DFT (r2SCAN) predicts that Ni(CN)Cl in Immm has a V/N of 17.6 A^3/atom. DFT (r2SCAN) gives Li7Nd2Te6 in R3m a V/N of 27.1 A^3/atom. r2SCAN+rVV10 gives LaWO3N in Cc a V/N of 14.2 A^3/atom. DFT (PBE) gives Sr5Sb3 in P6_3/mcm a V/N of 37.1 A^3/atom. As measured, Sr5Sb3 (Pnma) has a volume of 36.32 Å³/atom (130 K, diffraction).